Cu-Au-Li compound CuAuLi8 (space group I4_1/a), -1% isotropic strain within the (001) plane
functional: r2SCAN+SOC
DOS within ~0.4 eV of EF: 0.336 states/eV per atom

Zr-Mn-Pt compound ZrMnPt2 (space group I-4m2), spin-parallel state
functional: DFT-PBEsol
DOS within ~0.4 eV of EF: 0.513 states/eV per atom
near-EF spin polarization: -42.48 %
maximum local spin moment: 3.382 Bohr magnetons

zirconium tantalum carbide ZrTa6C7 (space group C2/m)
functional: DFT (LDA)
DOS within ~0.4 eV of EF: 0.303 states/eV per atom

Si5C (space group Fmmm)
functional: DFT (r2SCAN)
DOS within ~0.4 eV of EF: 0.125 states/eV per atom

L10 PtCo (space group P4/mmm)
functional: DFT (LDA)
remark: not the ground state
DOS within ~0.4 eV of EF: 1.647 states/eV per atom
maximum local spin moment: 1.281 Bohr magnetons
E_MAE (easy axis > 0): -0.051 meV/atom
volumetric magnetocrystalline anisotropy Kmc (positive for easy axis, negative for easy plane): -0.659 MJ/m³
local orbital moment on the most magnetic species: 0.043 Bohr magnetons
experiment: ordered moment 1.7 μB (for Co, on a powder), magnetic anisotropy constant 4.9 MJ/m³

zirconium zinc cadmium nitride Zr4ZnCdN (space group P-1), at the lattice parameters of Zr4ZnCdO
functional: SOGGA
DOS within ~0.4 eV of EF: 0.779 states/eV per atom

MgSiB4 (space group P6/mmm)
functional: DFT-PBEsol
DOS within ~0.4 eV of EF: 0.158 states/eV per atom

VWS2Se2 (space group P-3m1)
functional: r2SCAN+D3(BJ)+SOC
DOS within ~0.4 eV of EF: 0.186 states/eV per atom
maximum local spin moment: 1.016 Bohr magnetons
max. abs. orbital moment on a single atom: 0.008 Bohr magnetons

Fe-Pt-Cu compound Fe2PtCu8 (space group C2/m)
functional: DFT (LDA)
DOS within ~0.4 eV of EF: 0.552 states/eV per atom
near-EF spin polarization: -39.63 %
maximum local spin moment: 2.636 Bohr magnetons

Pt-Fe-Ni compound PtFe6Ni7 (space group P4/mmm), under 6 GPa pressure
functional: DFT (r2SCAN)
DOS within ~0.4 eV of EF: 0.713 states/eV per atom
near-EF spin polarization: -56.31 %
maximum local spin moment: 2.937 Bohr magnetons

Sn2Si6C7Ge (space group R3m)
functional: DFT (r2SCAN)
DOS within ~0.4 eV of EF: 0.088 states/eV per atom

TiWS3Se (space group P3m1), at the lattice parameters of NbWS3Se
functional: DFT-PBEsol
DOS within ~0.4 eV of EF: 0.285 states/eV per atom

calcium iridium oxide Ca3Ir2O6 (space group R-3c), at the lattice parameters of Ca3Co2O6
functional: DFT-PBEsol
DOS within ~0.4 eV of EF: 0.417 states/eV per atom
near-EF spin polarization: 25.20 %
maximum local spin moment: 0.370 Bohr magnetons

HfNi6Ge6 (space group P6/mmm), +0.75% biaxial strain in the (0001) plane
functional: PBEsol+SOC
DOS within ~0.4 eV of EF: 0.584 states/eV per atom

manganese silver selenide MnAg3Se4 (space group I-42m), FM ordering
functional: DFT-PBEsol
DOS within ~0.4 eV of EF: 0.475 states/eV per atom
near-EF spin polarization: 52.57 %
maximum local spin moment: 2.437 Bohr magnetons

AgSb2Br12 (space group P-1)
functional: PBEsol+D3(BJ)
DOS within ~0.4 eV of EF: 0.513 states/eV per atom

CrSn12 (space group Im-3)
functional: HSE12s
DOS within ~0.4 eV of EF: 0.461 states/eV per atom
near-EF spin polarization: 3.50 %
maximum local spin moment: 4.435 Bohr magnetons

ordered Al0.875In0.125P (space group P-3m1)
functional: DFT-PBEsol
DOS within ~0.4 eV of EF: 0.212 states/eV per atom

niobium gallium silicide Nb2Ga3Si (space group Fddd)
functional: DFT-PBEsol
DOS within ~0.4 eV of EF: 0.442 states/eV per atom

Ag2BiAsSe4 (space group Imma), under 1 GPa pressure
functional: DFT-PBEsol
DOS within ~0.4 eV of EF: 0.176 states/eV per atom

Pt-Pd-Fe compound PtPd3Fe4 (space group I4/mmm), ferromagnetic (100) planes stacked antiferromagnetically
functional: DFT-PBEsol
DOS within ~0.4 eV of EF: 1.689 states/eV per atom
maximum local spin moment: 2.720 Bohr magnetons
total energy with respect to the ferromagnetically initialised solution: 290.4 meV per Fe atom

La2Fe17 (space group R-3m)
functional: DFT-PBEsol
DOS within ~0.4 eV of EF: 1.425 states/eV per atom
near-EF spin polarization: -5.34 %
maximum local spin moment: 2.443 Bohr magnetons

Hf4Se7Te (space group P3m1), -1.5% biaxial strain in the (0001) plane
functional: HSE06+D3(BJ)
DOS within ~0.4 eV of EF: 0.125 states/eV per atom

Zr2Pt2Se5Te3 (space group P3m1), +1.2% isotropic strain within the (0001) plane
functional: rev-vdW-DF2
DOS within ~0.4 eV of EF: 0.354 states/eV per atom
total energy per atom referenced to zero strain: 2.833 meV/atom
half-trace of the in-plane stress tensor (compression negative): 1.498 GPa

NpSi2 (space group C2/c)
functional: WC
DOS within ~0.4 eV of EF: 1.782 states/eV per atom
maximum local spin moment: 3.345 Bohr magnetons

calcium tin cadmium oxide CaSn2Cd3O6 (space group P4mm)
functional: PBEsol+D3(BJ)
DOS within ~0.4 eV of EF: 0.148 states/eV per atom

Mg-Hf-Pt-Zn compound MgHfPtZn (space group F-43m)
functional: DFT (r2SCAN)
DOS within ~0.4 eV of EF: 0.367 states/eV per atom

Pd-In-Sn compound Pd12InSn2 (space group I4/m)
functional: DFT (r2SCAN)
DOS within ~0.4 eV of EF: 0.560 states/eV per atom

Ga2AlTe4 (space group P1)
functional: DFT (r2SCAN)
DOS within ~0.4 eV of EF: 0.217 states/eV per atom

IrGe4 (space group P3121), -4.5% biaxial strain in the (0001) plane
functional: hybrid DFT (HSE06)
DOS within ~0.4 eV of EF: 0.201 states/eV per atom
total energy per atom referenced to zero strain: 59.51 meV/atom
half-trace of the in-plane stress tensor (compression negative): -13.03 GPa

Lu6Zn4CdSi (space group Cmmm), on the lattice of Sc6Zn4CdSi
functional: hybrid DFT (HSE06)
DOS within ~0.4 eV of EF: 0.450 states/eV per atom

Co-Zn-Al-Ga compound Co6Zn3Al2Ga (space group Cmmm)
functional: DFT-PBEsol
DOS within ~0.4 eV of EF: 0.891 states/eV per atom
G_VRH: 103.3 GPa
E_Hill: 262.8 GPa
νH: 0.272
speed of sound (longitudinal, polycrystalline): 6.321 km/s
transverse sound velocity vt of the polycrystalline aggregate: 3.536 km/s